DFT results

Hf₂TiInB₄ (P-6m2) by GGA-PBEsol -> shear modulus G 142 GPa, Young's modulus 339 GPa
Pd5TlAs (P4/mmm) by r²SCAN -> ρ(300 K) 14.6 micro-ohm cm
Ti₂O (dititanium oxide) (Pbcn) by r²SCAN -> average volume per atom 12.1 Å³/atom
Mg7Mn3V3O13 (R3) by r²SCAN -> formation energy -2.54 eV atom⁻¹
ZnTi3N2 (P63/mmc) by r²SCAN -> formation energy -1.41 eV atom⁻¹
AgCl₂ (silver dichloride) (I4₁/amd) by r2SCAN, for the best-conducting or the mean polarisation -> lowest plasmon energy (best-conducting or mean polarization) 2.61 eV
chalcopyrite zinc tin nitride by r²SCAN -> density ρ 6.52 g/cm³, energy relative to competing phases 7 meV atom⁻¹, cohesive energy 3.63 eV atom⁻¹
Au₂CdP₈ (P2₁/c) by r²SCAN -> K_0 74 GPa
Ba3Nb6Si4O26 (P31m) by HSE -> calculated minimum vertical gap between the valence and conduction bands 4.35 eV
MnPtGe (Pnma) by r²SCAN -> site magnetic moment (max.) 4.15 μB, magnetisation μ_0M 0.00 T, spin polarization ratio at the Fermi energy (absolute value) 0.00 %, E(lowest non-FM order) − E(FM) -50 meV per magnetic atom [observed: MnPtGe (P-62c): saturation moment per atom = 1.1 μB (powder, 1.8 K, SQUID magnetometry)]
Cs₃PO₄ (cesium phosphate) (Pnma) by HSE -> calculated energy gap 5.19 eV
ScGe₂ (scandium digermanide) (Cmcm), spin-orbit: if heavy by isotropic Eliashberg theory in r2SCAN -> isotropic Eliashberg T_c 1.3 K [observed: superconducting temperature = 1.31 K (ZrSi2 type, oC12)]